According to r2SCAN, Sn2AgPd2 (P3m1) has a phonon-limited in-plane resistivity ρab at room temperature of 13.48 μΩ·cm, a phonon-limited resistivity along the c axis at room temperature of 27.24 μΩ·cm, a dimensionless electron–phonon coupling λel-ph of 0.361 and a mean free path of electrons at room temperature of 9.880 nm.
According to HSE06, AlMo2C (R-3m) (remark: without LO-TO splitting) has a maximum zone-center phonon frequency (no LO-TO splitting) of 654 cm^-1.
According to r2SCAN, OsB2 (P63/mmc) has a phonon-limited in-plane resistivity ρab at room temperature of 71.53 μΩ·cm, a phonon-limited resistivity along the c axis at room temperature of 28.74 μΩ·cm, a dimensionless electron–phonon coupling λel-ph of 0.659 and a mean free path of electrons at room temperature of 3.771 nm. Experimentally, OsB2 (Pmmn) has an electron–phonon coupling constant of 0.5 (by McMillan's formula, inverted McMillan formula). Experimentally, OsB2 (orthorhombic, Pmmn) has a resistivity of 36 μΩ cm (ceramic, 300 K, four-probe ac resistivity).
According to PBEsol, CuAuV2 (P4/mmm) has a bulk modulus B of 199 GPa.
According to optPBE-vdW, Ga2HgSeTe3 (P1) has an E_f of -0.32 eV atom⁻¹.
According to r2SCAN, FeSi-type RuSi has a frequency of the lowest Γ-point optical mode (negative values denote imaginary frequencies) of 165.9 cm^-1.
According to r²SCAN0, GeSi2 (Imma) (-0.5% uniaxial strain along [010]) has a computed minimum direct energy gap of 2.371 eV.
At the LDA level, VY2AsO8 (I-4m2) shows a computed band gap of 3.22 eV.